DFT results

OFR2 run on vanadium niobium tantalum carbide VNb2TaC4 (P4/mmm, no. 123), Hf on the Nb site (Hf(Nb)), 1-in-8 replacement (remark: doubtful: the cells may differ in a second way, such as a distortion that only some of them made, so their differences needn't come from the stated change) finished: density of states within about 0.4 eV of the Fermi energy = 0.442 states/eV per atom
MACE-MPA-0 (machine-learned potential) run on CaTi2O4 (Cmcm), Bi substituting for Ca, 1 in 6 finished: substitutional energy = 6.07 eV
r²SCAN run on Zr2CrIr2CuAl2 (P-4m2, no. 115), neutral Ir vacancy defect (Vac(Ir)) (site 2 of 2), supercell of 32 atoms finished: density of states within about 0.4 eV of the Fermi energy = 0.379 states/eV per atom, DOS spin polarization near E_F = 19.88 %, total magnetic moment per cell = 11.34 Bohr magnetons, largest local spin magnetic moment μ_spin = 3.421 Bohr magnetons
GGA-PBEsol run on Sc3In2Al intermetallic (P4/mmm, no. 123), neutral Sc vacancy defect (Vac(Sc)) (next to 8 In and 4 Sc), 24-atom cell, chemical potentials of the pure elements finished: formation enthalpy = 1.45 eV
HSE run on Ca4GeTe3Se2 (P1) finished: formation energy = -1.56 eV per atom
HISS run on beta-zinc molybdenum oxide, (110) surface, film 10.8 angstroms in thickness finished: electron affinity χ = 5.31 eV
HSE run on Sc2S3 (discandium trisulfide) (Fddd, no. 70), Bi on the S site (Bi(S)) (site 1 of 2), 1-in-24 replacement finished: calculated largest eigenvalue gap in the neighborhood of the Fermi level = 0.410 eV, calculated energy separation between the highest filled and lowest empty states = 0.000 eV, total magnetic moment per cell = 1 Bohr magnetons, largest local spin magnetic moment μ_spin = 0.348 Bohr magnetons; vs expt.: Sc2S3 (Fddd): optical gap 2.53 eV (at an unstated temperature, by diffuse reflectance, on a powder)
GGA-PBEsol run on Sc4AgZn2Al intermetallic (R-3m, no. 166) finished: density of states within about 0.2 eV of the Fermi energy = 0.766 states/eV per atom, shear modulus (VRH average) = 42.73 GPa, VRH Young's modulus = 109.8 GPa, stiffness matrix element C11 = 160.0 GPa, stiffness matrix element C12 = 54.68 GPa, stiffness matrix element C13 = 38.70 GPa
PET-OMat-S (machine-learned potential) run on HfTiNi2 (R-3m) (remark: without LO-TO splitting) finished: maximum zone-center phonon frequency (no LO-TO splitting) = 250 cm⁻¹
HSE06+D3(BJ) run on 4Ha-tantalum(IV) selenide, Ga on the Ta site (Ga(Ta)) (site 3 of 3), 1-in-12 replacement finished: density of states within about 0.4 eV of the Fermi energy = 0.455 states/eV per atom
HSE run on Ti3MoC3N (R3m), (11-20) surface, 6.0 Å film finished: density of states within about 0.2 eV of the Fermi energy = 0.332 states/eV per atom
SevenNet-l3i5 (machine-learned potential) run on magnesium cadmium zinc selenide MgCd6ZnSe8 (I-4m2, no. 119), Sb on the Se site (Sb(Se)) (next to 3 Cd and 1 Mg), 1-in-16 replacement (remark: doubtful) finished: substitutional energy = 1.85 eV